First-principles data

K2PdTeO5 [Imma, No. 74] by r2SCAN -> volume 14.5 A^3/atom
TlYSe2 [P63/mmc, No. 194] by r²SCAN+rVV10 -> volume 28.6 A^3/atom
Th2Zn17-type Sm2Zn17 by r2SCAN -> volume 15.7 A^3/atom [measured: volume = 16.31 Å³/atom (diffraction)]
MnPb8O [Cm] by r2SCAN -> volume 27.3 A^3/atom
CsMnCu3As2 [Pnma] by r²SCAN+rVV10 -> volume 19.8 A^3/atom
K2TlSn3As3 [P3m1, No. 156] by r2SCAN -> volume 31.2 A^3/atom
FrCaI3 [Cmcm, No. 63] by r²SCAN+rVV10 -> volume 43.9 A^3/atom
FeO2H (iron oxyhydroxide) [Pnnm, No. 58] by PBE -> volume 8.1 A^3/atom [measured: FeO2H (Cmc21): volume = 9.32 Å³/atom (diffraction)]
KInF3 [Fm-3m, No. 225] by r2SCAN -> volume 19.3 A^3/atom
Y2Cu2O5 [P21212] by r2SCAN -> volume 13.2 A^3/atom [measured: Y2Cu2O5 (Pna21): volume = 13.07 Å³/atom (diffraction)]
CuBr (copper(I) bromide) [Cmcm, No. 63] by r²SCAN+D4 -> volume 21.2 A^3/atom [measured: CuBr (F-43m): volume = 23.03 Å³/atom (diffraction)]
RbAg2VSe4 [Pma2, No. 28] by r²SCAN+rVV10 -> volume 30.4 A^3/atom